Simulation summary

AM05+U gives spinel MnSc2S4 a magnetization M of 0.7 μ_B/atom.

PET-OMat-S (machine-learned potential) predicts that monoclinic Al2B3N5 [No. 8] has a mean atomic volume of 9 Å³ per atom.

SevenNet-0 (machine-learned potential) gives orthorhombic W2ThLaB8 [No. 38] (+1.5% isotropic strain within the (001) plane) a ΔE vs. the undeformed cell of 4.063 meV per atom and an average of the two in-plane principal stresses (tension taken as positive) of 3.673 GPa.

SevenNet-0+D3(BJ) (machine-learned potential) predicts that MgZnIn4O8 [F-43m] has a B0 of 138 GPa.

rigid-ion Morse (force field) predicts that hexagonal SiO2 [No. 180] has a ΔE (vs. P41212 phase) of -46.20 meV per atom.

LDA (VWN) gives trigonal SnMoS4 [No. 164] a calculated energy gap of 0.0 eV.

MACE-MPA-0 (machine-learned potential) gives orthorhombic ZnSiN2 [No. 33] (+2.4% isotropic strain within the (010) plane) a mean atomic volume of 11 Å³ per atom.

As measured, unstrained PbLi2GeS4 (I-42m) has a band gap of 2.41 eV. GGA-PBEsol gives tetragonal PbLi2GeS4 [No. 82] (-3% biaxial strain in (001), no Poisson relaxation) a calculated energy gap of 1.0 eV.

GGA-PBE predicts that trigonal SnInPd [No. 156] has a formation energy from the elements of -0.3 eV/atom.

PBE+D3(BJ) gives ZnSn5O6 [P4mm] an average electron effective mass of 0.36 m0.

LDA predicts that trigonal VWSSe3 [No. 156] (remark: doubtful: it includes the strain energy of another functional's geometry) has a formation energy from the elements of -0.8 eV/atom.

GGA-PBEsol gives orthorhombic PbNa2O2 [No. 19] a calculated energy gap of 2.2 eV.

GGA-PBEsol predicts that orthorhombic VTiSi4 [No. 22] (+2% isotropic strain within the (100) plane) has a mean atomic volume of 14 Å³ per atom.

AM05 gives AlBN2 [P3m1] (at 4 GPa) a lowest zone-centre optic mode frequency (negative when imaginary) of 301.5 cm-1 and a mean electronic dielectric constant ε∞ of 4.899.

Experiment gives SnSe2 (P-3m1) a smallest direct gap of 1.62 eV (optical measurement). r2SCAN+D3(BJ) predicts that 4H-SnSe2 has a calculated smallest direct gap of 1.030 eV.

HSE06 gives trigonal Al2YN3 [No. 156] a calculated smallest direct gap of 3.855 eV.

LAK gives tetragonal Al2Sc4GaN7 [No. 107] a calculated energy gap of 0.9 eV.

r²SCAN gives hexagonal AgBSi [No. 194] a near-Fermi-level density of states (DOS, window half-width ≈ 0.2 eV) of 0.140 states/eV per atom.

GGA-PBE gives R8 Si [No. 148] (+1% isotropic strain within the (0001) plane) a ΔE vs. the undeformed cell of 2.125 meV per atom and an average of the two in-plane principal stresses (tension taken as positive) of 1.876 GPa.

r²SCAN gives GeBi3SbTe7 [P3m1] (remark: doubtful: it includes the strain energy of another functional's geometry) a formation energy from the elements of -0.2 eV/atom.

LDA gives tetragonal Al2LuLaO6 [No. 123] a mean atomic volume of 10 Å³ per atom.

GGA-PBE predicts that tetragonal SrSi2 has a near-Fermi-level density of states (DOS, window half-width ≈ 0.2 eV) of 0.308 states/eV per atom.

GGA-PBE predicts that NiFeCr4S8 [F-43m] (remark: not the ground state; doubtful) has a magnetization M of 0.9 μ_B/atom.

GGA-PBEsol gives rhombohedral LaAlO3 [R-3c] (remark: doubtful) a mh* (harmonic average over directions) of 1.594 m0.

Measurements on GaAs (P63mc) find a highest zone-centre phonon of 267 cm⁻¹ (nanostructure, Raman scattering at room temperature). GFN1-xTB (tight binding) gives wurtzite GaAs (-1.5% isotropic strain within the (0001) plane) (remark: without LO-TO splitting) a highest phonon wavenumber at q = 0 (without LO–TO splitting) of 229 cm-1.

When unstrained CrCuS2 (layered rhombohedral R3m) is measured, a = 3.48, c = 18.68 Å (powder XRD). GGA-PBEsol predicts that rhombohedral CrCuS2 [No. 160] (-1% isotropic strain within the (0001) plane) has a unit cell dimension a of 3.428 Å, a lattice constant c of 18.25 Å, a density of 4.818 g/cm³, a ⟨dNN⟩ of 2.256 Å, a distance from sulfur to the closest atom in its first coordination shell of 2.178 Å and a longest S–neighbour distance in the first coordination sphere of 2.445 Å.

GGA-PBE predicts that monoclinic MoW2Ge3Si3 [No. 8] (+1.5% biaxial strain in (001), no Poisson relaxation) has a ⟨dNN⟩ of 2.640 Å, a distance from silicon to the closest atom in its first coordination shell of 2.599 Å and a longest Si–neighbour distance in the first coordination sphere of 2.803 Å.

revTPSS predicts that Zr3Ti2Ge3 [P63/mcm] has a near-Fermi-level density of states (DOS, window half-width ≈ 0.4 eV) of 0.577 states/eV per atom.

PET-OMat-S (machine-learned potential) gives rhombohedral Al2Pt4RuMn [No. 166] (remark: without LO-TO splitting) a highest phonon wavenumber at q = 0 (without LO–TO splitting) of 293 cm-1.

In the lab, HfO2 (phase not stated) shows a smallest direct gap of 5.9 eV. GW (G0W0 from PBE) gives rutile HfO2 [P42/mnm] a calculated smallest direct gap of 5.411 eV.

PBE+U predicts that InZnVO4 [P2221] has a largest atomic spin magnetic moment of 1.890 μB.

RPBE predicts that Hf2Ti2C3N [R-3m] (+2% biaxial strain in the (0001) plane) has a near-Fermi-level density of states (DOS, window half-width ≈ 0.2 eV) of 0.157 states/eV per atom, a ΔE vs. the undeformed cell of 15.07 meV per atom and an average of the two in-plane principal stresses (tension taken as positive) of 10.12 GPa.